DFT (r2SCAN) run on Si3GeSn2 (P3m1), (11-20) surface, 4.1 Å film, hydrogen-capped finished: electron affinity = 3.00 eV
DFT (r2SCAN) run on rock-salt NaBr (Fm-3m), (110) surface, 8.4 Å film finished: electron affinity = 1.83 eV [measured: NaBr (Fm-3m): electron affinity = 0.4 eV (experimental parameter quoted from the review by Poole et al.)]
DFT-LDA run on rutile hafnium oxide, (0 0 1)-oriented surface, 6.4 Å thick film finished: electron affinity = 2.57 eV [measured: HfO2 (phase not stated): electron affinity = 2.5 eV]
r2SCAN+D4 run on rhombohedral antimony selenide (R-3m, #166), 2D slab, 2 layers thick finished: electron affinity = 4.85 eV [measured: Sb2Se3 (Pnma): electron affinity = 4.15 eV]